{"compound": "4H-elemental silver", "space_group": "P6₃/mmc", "measured": "volume = 18.04 Å³/atom (diffraction)", "method": "PET-MAD-S 1.6 (machine-learned potential)", "mean atomic volume [Å3/atom]": 17.5}
{"compound": "Co₂PtCu", "space_group": "P2/m", "method": "DFT (PBEsol)", "total magnetic moment per atom [μB per atom]": 0.93}